Ti2HfCN2 (P-3m1), V substituting for Ti, 1 in 8
functional: PBE
remark: doubtful: it includes the strain energy of another functional's geometry
ΔE_sub: 1.26 eV

AlGa₂N₃ (Cmc2₁)
functional: LDA
V/N: 10.9 Å³ per atom

Mg₂SnSiN₄(100) surface (I4̄), 4.7 Å thick film
functional: PBE
calculated direct gap Eg,dir: 1.025 eV

zinc-blende Si₀.₅Ge₀.₅ (F4̄3m), In_Si defect, 3.7% In substitution
functional: LDA
calculated largest Eg near the Fermi energy: 0.338 eV
calculated ε(lowest unoccupied) − ε(highest occupied): 0.000 eV
experiment: Si0.5Ge0.5 (alloy, amorphous): optical gap 1.45 eV (film, hydrogenated a-Si,Ge:H, about 50 at.% Ge, glow discharge, Tauc plot)

HfTiSi₃Ge (Cm), neutral Vac_Ge defect (next to 4 Hf, 2 Si and 2 Ti), 24-atom host supercell, chemical potentials taken from the elemental phases
functional: r²SCAN
formation energy: 0.79 eV

ordered InAs₀.₅P₀.₅ (P4̄m2)
functional: optB88-vdW
remark: doubtful
shear modulus (VRH average): 21.27 GPa
VRH Young's modulus: 56.29 GPa
ν (Hill average): 0.323
speed of sound (longitudinal, polycrystalline): 4.071 km s⁻¹
vt (polycrystal): 2.080 km s⁻¹
elastic Debye temperature θD: 227.6 K

FeB-type TiSi(001) surface, 9.9 Å thick film
functional: r²SCAN
average nearest-neighbour interatomic distance: 2.456 Å
geometric slab thickness excluding atomic radii: 9.146 Å
closest atom–atom distance: 2.362 Å

Sn₃CGe₂(112̄0) surface (P3m1), 8.1 Å thick film
functional: PBE
remark: doubtful: it includes the strain energy of another functional's geometry
specific surface energy: 0.44 J/m²

In4AlSb5 (Imm2)
functional: PBEsol
E_f: -0.08 eV atom⁻¹

full-Heusler MnNi₂Sb
functional: PBEsol
V/N: 13.3 Å³ per atom
experiment: volume 13.50 Å³/atom (diffraction)

SnGe₂SiO₈ (C2/m)
functional: r²SCAN
calculated largest Eg near the Fermi energy: 2.686 eV
calculated ε(lowest unoccupied) − ε(highest occupied): 2.686 eV

3R-MoS2 (R3m), sheet, 5 layers
functional: PBE+D3(BJ)
remark: doubtful
E_vac − E_VBM: 5.32 eV
experiment: MoS2 (2H monolayer, P63/mmc): ionisation energy 6.02 eV (monolayer, UPS)

ordered Ga₀.₅Sc₀.₅N(112̄0) surface (R3m), 5.0 Å thick film
functional: PBE
calculated direct gap Eg,dir: 1.381 eV

Ba₂In₂O₅ (Ima2), neutral Vac_O defect (site 1 of 3), 36-atom host supercell, chemical potentials taken from the elemental phases
functional: SevenNet-l3i5 (machine-learned potential)
formation energy: 3.41 eV

Li3GaAl2O6 (C2/m)
functional: revPBE
remark: doubtful: it includes the strain energy of another functional's geometry
E_f: -2.26 eV atom⁻¹

W₂SnMoS₈ (Pmm2)
functional: PBE
electronic density of states near the Fermi level (within about 0.4 eV): 0.217 states/eV per atom

ZrNbCN (P3m1)
functional: PBE
remark: doubtful: it includes the strain energy of another functional's geometry
E_f: -1.17 eV atom⁻¹

MgGeP₂(010) surface (Pna2₁), 8.2 Å thick film
functional: HSE06
E_vac − E_VBM: 5.98 eV

hexagonal close-packed Al
functional: SevenNet-0 (machine-learned potential)
V/N: 16.5 Å³ per atom
experiment: Al (Fm-3m): volume 16.41 Å³/atom (diffraction)

Hf₂Ti₂C₃N (R3m), neutral C_N defect, 32-atom simulation cell
functional: LAK
electronic density of states near the Fermi level (within about 0.4 eV): 0.150 states/eV per atom

Sr₃Ti₂RuO₉ (P3̄m1)
functional: optB88-vdW
V/N: 12.2 Å³ per atom

HfO₂, film, in (100) orientation,, thickness ~9 Å, Zr replacing the outermost Hf atoms
functional: PBE
E_vac − E_CBM: 2.01 eV

InAs, (110) film, about 9 Å thick, with N for the outermost As
functional: PBEsol
average nearest-neighbour interatomic distance: 2.289 Å
vertical height h between the lowest and highest atoms: 5.248 Å
nearest-neighbor distance between a substituted site and the rest of the film: 2.115 Å

Y₂InGa₃N₆ (P31m)
functional: PET-OMAD-S (machine-learned potential)
V/N: 14.2 Å³ per atom